## PbB₂O₃F₂ (space group P31m)
PBEsol results
volume per atom: 10.5 Å3/atom

## Co₃Sc₂Si (space group P6₃/mmc)
r2SCAN results
volume per atom: 13.8 Å3/atom
lab value: volume 13.96 Å³/atom (diffraction)

## Mn3As (space group Cmcm)
r2SCAN results
volume per atom: 14.2 Å3/atom

## VLiF₃ (space group R3̄c)
PBE results
volume per atom: 11.6 Å3/atom

## CsNaCl2 (space group R-3m)
r2SCAN+rVV10 results
volume per atom: 30.1 Å3/atom

## PdCu₂TlO₄ (space group I4/mmm)
r2SCAN+rVV10 results
volume per atom: 12.8 Å3/atom

## InAgI₂ (space group I4/mcm)
r2SCAN+rVV10 results
volume per atom: 32.5 Å3/atom

## Sc₂NaI₆ (space group P3)
r2SCAN+rVV10 results
volume per atom: 36.7 Å3/atom

## Ni₂B (space group I4/mcm)
PBE results
volume per atom: 8.8 Å3/atom
lab value: volume 8.82 Å³/atom (diffraction)

## CrAl₂Te₄ (space group I4/m)
r2SCAN results
volume per atom: 32.0 Å3/atom

## Gd4C2NF (space group R3m)
r2SCAN results
volume per atom: 17.5 Å3/atom

## Mo₂CrLiO₈ (space group P2)
r2SCAN+U results
volume per atom: 10.5 Å3/atom

## RbPF6 (space group C2/c)
PBE results
volume per atom: 16.9 Å3/atom

## CrMgO₂ (space group Pmna)
r2SCAN+U results
volume per atom: 11.3 Å3/atom

## AgCd2InSe4 (space group I-4)
r2SCAN+rVV10 results
volume per atom: 28.0 Å3/atom

## TlMnCl3 (space group Pnma)
r2SCAN+rVV10 results
volume per atom: 24.4 Å3/atom

## CuZr₅P₃ (space group Amm2)
r2SCAN results
volume per atom: 17.4 Å3/atom

## AlTa₅Ge₂ (space group I4/mcm)
PBE results
volume per atom: 16.9 Å3/atom

## UAuCsNTe (space group P4/nmm)
r2SCAN results
volume per atom: 26.9 Å3/atom

## CoTiAs (space group Pnma)
r2SCAN results
volume per atom: 13.3 Å3/atom

## KSi₃AsS₅ (space group P1)
r2SCAN+rVV10 results
volume per atom: 22.7 Å3/atom

## Bi8Te5S7 (space group Pm)
PBE results
volume per atom: 31.6 Å3/atom

## Ca₂SeCl₂ (space group P3̄m1)
r2SCAN+rVV10 results
volume per atom: 26.6 Å3/atom

## NbCuLiO₄ (space group C2/c)
r2SCAN+D4 results
volume per atom: 11.2 Å3/atom

## Li2NiTiO4 (space group I-4m2)
r2SCAN+U results
volume per atom: 8.8 Å3/atom

## FePt2Cu (space group P4/mmm)
r2SCAN+rVV10 results
volume per atom: 13.5 Å3/atom

## ScNbCo4 (space group F-43m)
LDA results
volume per atom: 12.1 Å3/atom

## CuFe₃KAs₄ (space group P2)
r2SCAN+rVV10 results
volume per atom: 22.8 Å3/atom

## OsMn₂ (space group Pnma)
r2SCAN results
volume per atom: 13.6 Å3/atom

## K2NaNiF6 (space group I4/mmm)
r2SCAN+U results
volume per atom: 13.6 Å3/atom

## Tl₂CsF₃ (space group P3₁)
r2SCAN results
volume per atom: 24.6 Å3/atom

## Sr2CrRuO6 (space group P4/mmm)
r2SCAN+U results
volume per atom: 11.8 Å3/atom